{"formula": "trigonal LaScO3", "sg": "P3m1", "observed": "LaScO3 (Pnma): static permittivity = 30 (298 K)", "xc": "DFT-PBEsol", "εs": 24}
{"formula": "gamma-CuI", "case": "-0.75% biaxial strain in the (111) plane", "observed": "unstrained CuI (F-43m): static permittivity = 6.5 (experimental value quoted from Hanson et al.)", "xc": "DFT-PBEsol", "remark": "doubtful", "εs": 8}
{"formula": "tetragonal Mg4AlNbO8", "sg": "I-4", "xc": "DFT-PBE", "εs": 8}
{"formula": "3C-SiC", "case": "+2% biaxial strain in the (001) plane", "observed": "unstrained SiC (3C, F-43m): static permittivity = 9.7 (298 K)", "xc": "DFT-PBEsol", "εs": 11}
{"formula": "trigonal Mo2Se3Te", "sg": "P3m1", "case": "+1% biaxial strain in the (0001) plane, other dimensions held", "xc": "PBE+D3(BJ)", "remark": "doubtful", "εs": 16}
{"formula": "cubic Rb2Te", "xc": "DFT-PBE", "εs": 6}
{"formula": "rhombohedral HfSnO4", "sg": "R-3m", "case": "at 7.5 GPa", "xc": "DFT-PBEsol", "εs": 22}
{"formula": "α-cristobalite SiO2", "sg": "P41212", "case": "-1% biaxial strain in the (100) plane", "observed": "unstrained SiO2 (cristobalite, P41212): static permittivity = 3.81 (ceramic, microwave frequency)", "xc": "DFT-PBEsol", "εs": 4}
{"formula": "2H-SnS2", "sg": "P-3m1", "case": "-2.4% biaxial strain in the (0001) plane", "observed": "unstrained SnS2 (P-3m1): static permittivity = 17.8 (in the basal plane)", "xc": "PBE+D3(BJ)", "εs": 14}
{"formula": "rhombohedral AlBN2", "sg": "R3m", "case": "+1% uniaxial strain along [0001], other dimensions held", "xc": "DFT-PBEsol", "εs": 10}
{"formula": "trigonal MgZnO2", "sg": "P3m1", "case": "+3.6% uniaxial strain along [0001]", "xc": "DFT-PBE", "εs": 8}
{"formula": "spinel CdAl2O4", "sg": "Fd-3m", "case": "-1.6% uniaxial strain along [001]", "xc": "DFT-PBEsol", "εs": 9}